Crystal; Space group; Case; Method; Calculated band gap Eg [eV]; observed
orthorhombic Bi2Se3; Pnma; (001) surface, 5.7 Å film; vdW-DF2; 0.72; bulk Bi2Se3 (tetradymite, R-3m): band gap = 0.27 eV (298 K)
(100) Al2NP surface; P-4m2; 16.0 Å thin film; PBEsol+D3; 0.58; -
delafossite CuInO2; R-3m; (11-20) surface, 10.1 Å film; HSE06; 1.40; -
(110) Fe2CuNi surface; P4/mmm; 7.1 Å thin film; vdW-DF-cx; 0.00; -
In5GaTe2Se4; Cm; -; r2SCAN+rVV10; 0.46; -
alpha-quartz SiO2; P3221; (0001) surface, 5.5 Å film; TPSS; 3.75; SiO2 (P3221): optical gap = 8.5 eV (the onset of absorption, not the exciton's peak, at 80 K, by optical absorption, on a single crystal)
(11-20) ordered Ga0.2Al0.8As0.6Sb0.4 surface; R3m; 8.3 Å thin film; HSE06; 1.54; -
Au2Al; -; thin (001)-oriented layer, t ≈ 9 Å, outermost Au atoms replaced with Hg; r2SCAN+SOC; 0.00; -